Computed values

Q: What does PBEsol give for Pb4Er4HgTe11 (C2/m)?
A: The volume is 32.0 Å³ per atom.

Task: estimate the r2SCAN result for Ca₂MnCdSb₂F₂ (#115).
Answer: volume 21.0 Å³ per atom

Task: estimate the r2SCAN result for the dysprosium gallium sulfide Dy₃GaS₆ (#36).
Answer: volume 22.7 Å³ per atom

Task: estimate the r2SCAN result for LaMo₂Si₂B (#123).
Answer: volume 17.0 Å³ per atom

Task: estimate the r2SCAN result for CsClO3 (R3m).
Answer: volume 19.6 Å³ per atom
Experiment gives it a volume of 19.67 Å³/atom (298 K, diffraction).

Q: What does r2SCAN+rVV10 give for the strontium osmium hydride Sr₂OsH₆ (#225)?
A: The volume is 12.1 Å³ per atom.

Q: What does r2SCAN give for the lutetium titanium boride LuTiB₄ (#191)?
A: The volume is 9.7 Å³ per atom.

Task: estimate the PBEsol result for Bi₂HgSe₂Cl₄ (#12).
Answer: volume 26.4 Å³ per atom